Calculated properties

Ir1 Mo6 Pt1 (Pm-3) by r²SCAN-L → formation energy -0.07 eV/atom
Cu1 Mg4 Rh1 (P4/mmm) by SevenNet-l3i5 (machine-learned potential) → formation energy -0.25 eV/atom
Co5 Ir1 Ta2 (Amm2) by PET-OMat-S (machine-learned potential) → formation energy -0.32 eV/atom
K3MgCuBiO6 (C2) by DFT-LDA (remark: doubtful: it includes the strain energy of another functional's geometry) → formation energy -1.50 eV/atom
As2 Ga3 In1 Sb2 (Amm2) by PET-MAD-S 1.6 (machine-learned potential) → formation energy -0.29 eV/atom
Ga1 Si1 Sr1 (Pmmm) by optB88-vdW → formation energy -0.49 eV/atom
In1 Pt1 Rh1 Sc1 (I-4m2) by HSE06 hybrid DFT (remark: doubtful: it includes the strain energy of another functional's geometry) → formation energy -1.11 eV/atom
Li1 N1 Se1 Sr2 (P4/mmm) by PBEsol+D3 → formation energy -1.43 eV/atom
Hf1 Pb1 Se3 (P-1) by HSE06 hybrid DFT → formation energy -1.04 eV/atom
Ca2 Cu3 (Immm) by DFT (PBEsol) → formation energy -0.10 eV/atom
Ca4 O12 Pb1 Zr3 (Im-3m) by MACE-MPA-0 (machine-learned potential) → formation energy -2.82 eV/atom
RbCd3ZnPAs2 (Pmm2) by PET-OMAD-S (machine-learned potential) → formation energy -0.20 eV/atom
Al1 Mg1 Zr6 (P4/mmm) by HSE06 hybrid DFT → formation energy -0.11 eV/atom
Hg2 Mg1 Te3 (Cmc21) by r2SCAN meta-GGA → formation energy -0.47 eV/atom
In4 P3 Sb1 (Amm2) by optB88-vdW (remark: doubtful: it includes the strain energy of another functional's geometry) → formation energy -0.14 eV/atom
Al1 Cu1 Zr2 (I4/mmm) by HSE06 hybrid DFT (remark: doubtful: it includes the strain energy of another functional's geometry) → formation energy -0.28 eV/atom
Mg3ZnO4 (I-42m) by DFT (PBEsol) → formation energy -2.35 eV/atom
GaAl5N6 (P31m) by r2SCAN meta-GGA → formation energy -1.47 eV/atom
Ba1 La2 Mg3 (P4/mmm) by HSE06 hybrid DFT (remark: doubtful: it includes the strain energy of another functional's geometry) → formation energy -0.12 eV/atom
Cr1 O4 Sr1 (I41/amd) by r2SCAN meta-GGA → formation energy -2.48 eV/atom [measured: Cr1 O4 Sr1 (monoclinic, P21/c): formation enthalpy -2.479 eV/atom]
Ni2In-type CaH2 (P63/mmc), initial space group P63/mmc by PET-OMAD-S (machine-learned potential) → formation energy -0.58 eV/atom [measured: CaH2 (Pnma): formation enthalpy -189 kJ/mol (298.15 K)]
Ge4 Pd1 Pt3 Ti4 (P-43m) by PET-MAD-S 1.6 (machine-learned potential) → formation energy -0.88 eV/atom
As4 Ca3 Ga2 (C2/c) by vdW-DF3-opt2 → formation energy -0.88 eV/atom
CdZn3Te4 (Pmm2) by DFT (PBEsol) → formation energy -0.39 eV/atom
Al1 As2 Ga3 Ge1 Se1 (Cm) by DFT-LDA (remark: doubtful: it includes the strain energy of another functional's geometry) → formation energy -0.31 eV/atom
Hf3 Pt1 Se6 Te2 (P2/m) by mBEEF (remark: doubtful: it includes the strain energy of another functional's geometry) → formation energy -1.06 eV/atom
Ga2SeS (P1) by rVV10 (remark: doubtful: it relaxed to a cell whose proportions differ from the given one's by over 8%) → formation energy -0.65 eV/atom
Sr2PbO4 (I4/mmm) by DFT (PBEsol) → formation energy -2.03 eV/atom [measured: Sr2PbO4 (Pbam): formation enthalpy -1565 kJ/mol (powder, 298.15 K, isoperibol solution calorimetry in 6M HCl)]
Ba1 Cd1 Cu2 P2 (P-3m1) by DFT (PBEsol) → formation energy -0.43 eV/atom
Al2 C1 (P63/mmc) by DFT (PBEsol) → formation energy -0.02 eV/atom
Au1 Bi2 O6 Ru1 (R3) by HSE06 hybrid DFT (remark: doubtful) → formation energy -0.73 eV/atom
Ag1 Cu1 Se1 Si1 Te3 Zn1 (P1) by r2SCAN meta-GGA → formation energy -0.26 eV/atom